DFT results

| Crystal | Symmetry | Case | observed | Method | Remark | net magnetic moment μ [Bohr magnetons per atom] |
|---|---|---|---|---|---|---|
| ReNiSn intermetallic | P-43m, No. 215 | at 20 GPa | - | LDA (VWN) | - | 0.00 |
| TaRhCoPt intermetallic | Pmmm, No. 47 | ε = +1% along [001], all other strain components zero | - | PBEsol+SOC | - | 0.18 |
| NiO (nickel oxide) | I4/mmm, No. 139 | magnetic ordering: 120° spiral | - | rev-vdW-DF2 | - | 0.00 |
| wolframite-type NiMoO₄ | - | -3% equibiaxial strain in (001), other strain components zero | - | DFT (PBEsol) | - | 0.32 |
| MnCu₂Ga intermetallic | P4/mmm, No. 123 | - | - | LDA+SOC | not the ground state | 0.65 |
| tetrataenite (NiFe) | - | - | NiFe (alloy, Fm-3m): saturation moment per atom = 1.64 μB (magnetic induction) | DFT-LDA | - | 1.56 |
| MgMnF₆ (magnesium manganese fluoride) | Fm-3m, No. 225 | parallel spin configuration | - | PBEsol+U | - | 0.38 |
| NiZr4N5 | I4/m | - | - | r²SCAN+rVV10 | - | 0.16 |
| TiFeN | P4/nmm | spins up-down-up-down | - | r2SCAN meta-GGA | - | 0.00 |
| MnAu₉Co₂ intermetallic | P4/mmm, No. 123 | - | - | PBEsol+SOC | - | 0.64 |
| MnGe | P213 | - | saturation moment per atom = 0.95 μB (B20, in a saturating field, 5 K, approximate; field-induced technical saturation above about 13 T, helimagnet, magnetization curves) | DFT (PBEsol) | - | 0.93 |
| RuCo5Cu2 | P-6m2 | +2.25% shear strain between [11-20] and [0001] | - | r2SCAN meta-GGA | - | 1.18 |
| Na₂ScRuO₆ (sodium scandium ruthenium oxide) | P4/mmm, No. 123 | P4/mmm atomic arrangement with 67% mixed pairs | - | rev-vdW-DF2 | - | 0.07 |
| Cr₅NiSe₈ (chromium nickel selenide) | P2/m, No. 10 | lattice parameters set to Cr₅NiS₈ values | - | DFT (PBEsol) | - | 0.49 |
| GdAgO2 | P63/mmc | - | - | r²SCANh | - | 1.75 |
| H4CoNBr3 | P63 | - | - | DFT (PBEsol) | - | 0.33 |